Calculated properties

Compound, Symmetry, Method, Result, lab value
SiTe2, I-42d, HSE06 hybrid DFT, computed smallest valence-to-conduction band separation at the same k-point 2.31 eV; computed band gap with SOC 2.21 eV, -
Zn(HF)F2·H2O, Cmc2_1, HSE06+D3, computed smallest valence-to-conduction band separation at the same k-point 6.79 eV; ρ_calc 3.08 g/cm3, -
Si3C3H, R-3m, HSE06 hybrid DFT, computed smallest valence-to-conduction band separation at the same k-point 3.52 eV, -
AlVO4, P3_121, HSE06 hybrid DFT, computed smallest valence-to-conduction band separation at the same k-point 5.25 eV, -
BaSi3O7, P2_1/c, HSE06 hybrid DFT, computed smallest valence-to-conduction band separation at the same k-point 6.76 eV; computed band gap with SOC 6.66 eV; ρ_calc 3.30 g/cm3; E_compound − E_competing phases 23 meV/atom, -
Ba2(O2)(OH)2, C2/m, HSE06 hybrid DFT, computed smallest valence-to-conduction band separation at the same k-point 5.06 eV, -
BaSr2Al2N4, Pnna, HSE06 hybrid DFT, computed smallest valence-to-conduction band separation at the same k-point 2.63 eV, -
K2PbSi3O9, P63/m, HSE06 hybrid DFT, computed smallest valence-to-conduction band separation at the same k-point 4.50 eV, -
Rb2Ce2Ti3O10, Cmce, HSE06 hybrid DFT, computed smallest valence-to-conduction band separation at the same k-point 2.00 eV; computed band gap with SOC 1.95 eV; ρ_calc 5.42 g/cm3; E_compound − E_competing phases 3 meV/atom, -
SrBiTaO4F2, Pc, HSE06 hybrid DFT, computed smallest valence-to-conduction band separation at the same k-point 5.18 eV, -
Sr4SiTeSe, Cc, HSE06 hybrid DFT, computed smallest valence-to-conduction band separation at the same k-point 1.52 eV, -
Hg2P2Se6, C2/c, HSE06 hybrid DFT, computed smallest valence-to-conduction band separation at the same k-point 2.05 eV, -
Ag2CdSiTeSe3, Cm, r²SCANh, computed smallest valence-to-conduction band separation at the same k-point 1.30 eV; ρ_calc 5.54 g/cm3; E_compound − E_competing phases 45 meV/atom, -
Ba2InAs2F, P4_2/mcm, HSE06 hybrid DFT, computed smallest valence-to-conduction band separation at the same k-point 1.98 eV; computed band gap with SOC 1.87 eV, -
CuScTe2, P3m1, HSE06 hybrid DFT, computed smallest valence-to-conduction band separation at the same k-point 1.47 eV; computed band gap with SOC 0.57 eV, -
Ag2Mg3Cd2I12, P2/m, HSE06 hybrid DFT, computed smallest valence-to-conduction band separation at the same k-point 3.35 eV; ρ_calc 4.64 g/cm3; E_compound − E_competing phases 27 meV/atom, -
ThN2, C2/c, r2SCAN meta-GGA, computed smallest valence-to-conduction band separation at the same k-point 1.63 eV, -
Tl4HfTiO10, P2_1/m, HSE06 hybrid DFT, computed smallest valence-to-conduction band separation at the same k-point 1.72 eV; computed band gap with SOC 1.72 eV; ρ_calc 9.48 g/cm3; E_compound − E_competing phases 36 meV/atom, -
AgAlSiSe4, I-4, HSE06 hybrid DFT, computed smallest valence-to-conduction band separation at the same k-point 3.42 eV, -
ordered Mg0.2Zn0.8O, Pna2_1, HSE06 hybrid DFT, computed smallest valence-to-conduction band separation at the same k-point 3.03 eV; ρ_calc 5.10 g/cm3; E_compound − E_competing phases 15 meV/atom, "Mg0.2Zn0.8O (alloy, Fm-3m): smallest direct gap = 4.73 eV (film, abstract says band gap)"
SiS2F12, R-3, HSE06 hybrid DFT, computed smallest valence-to-conduction band separation at the same k-point 7.44 eV, -
CuMgScS3, R3m, HSE06 hybrid DFT, computed smallest valence-to-conduction band separation at the same k-point 2.30 eV, -
CeCmO4, I41/amd, HSE06 hybrid DFT, computed smallest valence-to-conduction band separation at the same k-point 1.51 eV, -
Lu3Bi5O12, I-43m, HSE06 hybrid DFT, computed smallest valence-to-conduction band separation at the same k-point 3.87 eV, -